DFT results

r2SCAN run on Mn3Ni (I4/mmm) finished: energy of formation = -0.13 eV per atom
r2SCAN+rVV10 run on Sr2InTaO6 (P21/c) finished: volume = 13.3 Å³ per atom [lab value: volume 13.35 Å³/atom (diffraction)]
r2SCAN run on Mn2Pd3CuIn2 (R3m), (11-20) surface finished: work function = 4.42 eV
HSE06 run on BeF6Li4 (P-1) finished: theoretical least direct gap = 10.06 eV